First-principles data

crystal	symmetry	case	functional	remark	result	measured
SnGeSi2O8	#65	biaxially strained by -1.6% in the (001) plane	rigid-ion Morse (force field)	-	atomic volume 9.3 Å3/atom	-
SrKI3	#127	-	PBE	-	E_form -1.72 eV atom⁻¹	-
MgZn2O3	P3m1	-3% biaxial strain in the (0001) plane, other dimensions held	PBEsol	-	strain energy 22.23 meV atom⁻¹; ⟨σ∥⟩ (tension positive) -10.64 GPa	-
wurtzite aluminum nitride	#186	-	PBE+D3(BJ)	-	atomic volume 10.5 Å3/atom	volume 10.43 Å³/atom (diffraction)
defect chalcopyrite mercury gallium telluride	-	-	LDA	-	atomic volume 30.7 Å3/atom	-
CdZnTe2	P3m1	at 6 GPa	PBE	-	atomic volume 28.9 Å3/atom	-
GdFe2Ge2	I4/mmm	-	PET-OMat-S (machine-learned potential)	-	atomic volume 16.5 Å3/atom	-
tetragonal platinum(II) sulfide	-	+2% (001) biaxial strain, out-of-plane dimension fixed	PBEsol	-	strain energy 11.90 meV atom⁻¹; ⟨σ∥⟩ (tension positive) 5.077 GPa	-
zinc telluride	#194	-	PBEsol	-	ρ_calc 7.001 g/cm^3; nearest-neighbor distance averaged over all atoms 2.839 angstrom; unit-cell parameter a 4.000 angstrom; lattice parameter c 6.606 angstrom; average nearest-neighbor distance at the 8-coordinate Zn site 2.955 angstrom	ZnTe (cubic, F-43m): density 5.636 g/cm³ (single crystal, 298 K)
PtSTe	P-6m2	-	r2SCAN+rVV10	doubtful: it includes the strain energy of another functional's geometry	E_form 0.03 eV atom⁻¹	-
zinc	#69	-	PBEsol	-	ρ_calc 7.441 g/cm^3; nearest-neighbor distance averaged over all atoms 2.576 angstrom; unit-cell parameter a 2.576 angstrom; unit-cell parameter b 4.518 angstrom; lattice parameter c 5.014 angstrom; average nearest-neighbor distance at the 8-coordinate Zn site 2.649 angstrom	Zn (hexagonal, P63/mmc): density 7.1 g/cm³
Ti3HfSe6S2	-	nanosheet	PBE	-	computed band gap Eg 0.00 eV	-
Zn3CdS2Se2	#35	biaxially strained by +2.4% in the (100) plane	PBE	-	electron effective mass m* 0.11 mₑ	-
HgCdTe2	#156	-	PET-OMat-S (machine-learned potential)	-	atomic volume 36.7 Å3/atom	-
AlTa6SiC4	#187	-	PET-OMat-S (machine-learned potential)	-	lowest optical phonon frequency at Γ (imaginary shown as negative) 52.90 1/cm	-
SnSiO4	#173	-	PBE+D3(BJ)	-	atomic volume 19.1 Å3/atom	-